When WNbTaSi₆(010) surface [Fmm2] (8.0 Å film) is calculated with HSE06, the E_vac − E_F is 4.29 eV. We ran r2SCAN on the (11-20) surface of Ba2NiCu [R3m] (4.3 Å film) and found that its surface energy per unit area is 0.52 J m⁻². We ran r2SCAN on a neutral N monovacancy (next to 4 Hf and 2 Sc) in Hf₃ScN₂ [P3̄m1] (36-atom cell, from the pure elements) and found that its energy of formation is 4.18 eV. We ran PBEsol on MnYGe [Pnma] and found that its lattice parameter a is 6.945 Å, its b is 4.081 Å and its c-axis lattice parameter is 7.815 Å. In the lab, MnYGe (Pnma) shows a = 7.043, b = 4.107, c = 8.17 Å (diffraction, on the paper's own axes). We ran r2SCAN+rVV10 on a neutral F monovacancy (site 4 of 4) in ZrCdTlF₇ [Cmcm] (40-atom cell) and found that its net magnetic moment of the simulation cell (spin only) is 1 μB. When Bi substituting for S (site 1 of 2) in Sc₂S₃ [Fddd] (1 in 24) is calculated with r2SCAN, the net magnetic moment of the simulation cell (spin only) is 1 μB and the maximum atom-resolved spin moment is 0.352 μB. We ran LDA on Pd₂NpGe₂(100) surface [I4/mmm] (6.2 Å film) and found that its E_vac − E_F is 4.31 eV. When Ni₂CoV₂Si₄ [P3m1] is calculated with r2SCAN+rVV10, the density of states N(E) averaged over approximately E_F ± 0.2 eV is 0.396 states/eV per atom, the spin polarisation of the electronic states near the Fermi level is 55.06 % and the maximum atom-resolved spin moment is 0.734 μB. When Ca substituting for Sc (site 2 of 4) in Sc₄Sr₃O₉ [R3] (1 in 8) is calculated with r2SCAN+D3(BJ), the net magnetic moment of the simulation cell (spin only) is 1 μB and the maximum atom-resolved spin moment is 0.255 μB. We ran HSEsol on Pb₄MgSe₅(010) surface [C2/m] (8.4 Å film) and found that its calculated smallest valence-to-conduction band gap at the same k-point is 2.031 eV. We ran HSE06 on ReCoSr₂O₆(010) surface [P2₁/c] (5.5 Å film) (remark: not the ground state; doubtful) and found that its CBM depth below vacuum is 2.95 eV. When Pb2Ti4O9F2 [C2/m] is calculated with AM05+U, the cell volume per atom is 12.8 Å³/atom. We ran mBEEF on an atomically thin sheet of ordered Hf₀.₆Ti₀.₄S₀.₄Se₁.₆ [C2/m] (2 layers) and found that its E_vac − E_VBM is 6.00 eV. When HfSc₅N₆(010) surface [C2/m] (4.7 Å film) is calculated with r2SCAN, the surface energy per unit area is 3.13 J m⁻². When neutral Au on the Sb site in SnAuSb₂ [I4̄2d] (32-atom cell, from the pure elements) is calculated with PBEsol, the energy of formation is 0.90 eV. We ran r2SCAN on Zr2Ru2Ir3Rh [Fmmm] and found that its density ρ is 14.35 g cm⁻³, its average nearest-neighbor distance ⟨d_NN⟩ is 2.784 Å, its lattice parameter a is 7.863 Å, its b is 7.887 Å, its c-axis lattice parameter is 7.945 Å and its mean nearest-neighbour (NN) distance of iridium for a coordination number of 12 is 2.793 Å.